Compound, Symmetry, measured, Method, Result
beta-MgMoO4, C2/m, "band gap = 4.97 eV (single crystal, optical absorption edge)", r²SCAN0, calculated direct gap E_g^dir 6.52 eV
skutterudite CeOs₄P₁₂, -, "optical gap = 0.3 eV (filled skutterudite, optical)", r²SCAN0, calculated VBM–CBM gap 0.00 eV
BeBr₂, "Ibam, No. 72", -, r²SCAN0, calculated VBM–CBM gap 7.61 eV
YbB₆, "Pm3̄m, No. 221", "band gap = 0.3 eV (approximate, between B 2p valence and Yb 5d conduction states)", r²SCAN0, calculated VBM–CBM gap 0.52 eV
rock-salt BaSe, Fm-3m, static permittivity = 10.7, r²SCAN+D3, static dielectric constant κ 12.0
K₂Zn(CN)₄, "Fd3̄m, No. 227", volume = 22.41 Å³/atom (diffraction), r²SCANh, cell volume per atom 22.2 Å³/atom
MnP-type IrSi, -, formation enthalpy = -128 kJ/mol (298 K), PBE+D3, formation energy per atom -0.74 eV per atom
Rb₃Ta₂AsS₁₁, "Cc, No. 9", -, r²SCAN+rVV10, atomisation energy per atom 4.30 eV per atom